First-principles data

Crystal, Symmetry, Theory, Cell volume per atom [Å^3/atom], lab value
Pt2SbTe2, P63/mmc, r2SCAN+D4, 23.3, -
MgRhPdSb, P4/nmm, r2SCAN, 16.4, -
Co2Pt, Immm, r2SCAN, 12.5, -
CaY4Ni2Bi, I4/mcm, r2SCAN, 25.2, -
Y2Sc2Te2Se3S2, P-1, r2SCANh, 26.1, -
NbGaSi, Fdd2, r2SCAN, 15.5, -
ZnTe, F-43m, r2SCAN, 28.6, volume = 28.22 Å³/atom (diffraction)
LiNi4O5, I4/m, r2SCAN, 8.7, -
BaAgScTe3, Cmcm, r2SCAN, 31.0, -
RaBa2Cu2O5, Cmcm, r2SCAN+U, 17.3, -
ScHfCo4, F-43m, r2SCAN, 13.6, -
W2Se7, P3, HSE06+D3, 21.6, -
Ge3Se2, P-3m1, HSE06, 25.1, -
Mg2PdO4, Cmmm, r2SCAN+rVV10, 10.7, -
InP2N4, P-62m, HSE06, 13.8, -
Ni3O4, Cmmm, r2SCAN+U, 9.9, -
orthorhombic SiAs2, -, r2SCAN+rVV10, 23.3, SiAs2 (Pa-3): volume = 18.21 Å³/atom (diffraction)
Na3CuSn2Ge2, Pmmn, HSE06, 25.7, -
GdMoO4, C2/c, r2SCAN+U, 12.6, -
KPb2F5, P21/c, r2SCAN, 17.1, -
Ca2In2O5, Cmcm, HSE06, 13.0, -
Ca4DyO5, R-3m, r2SCAN, 13.7, -
Te8S, C2, r2SCAN+rVV10, 33.4, -
Ni5Ge3, C2/c, r2SCAN, 12.1, -
α-Ga2O3, R-3c, r2SCAN, 9.6, "Ga2O3 (C2/m): volume = 10.44 Å³/atom (273 K, diffraction)"
Mg3BeS4, P-43m, r2SCAN, 20.4, -
TaNb8O, Immm, r2SCAN, 16.9, -
Mg2CdTe3, P42/mmc, r2SCAN, 42.6, -
Ti2O3, Pbca, r2SCAN+U, 10.7, Ti2O3 (R-3c): volume = 10.53 Å³/atom (diffraction)
CdZn3Te4, P-43m, HSEsol, 29.4, -
Th3Ni4In13, Pm-3n, r2SCAN, 22.1, -
AtBr, Cmc21, r2SCAN+D4, 43.3, -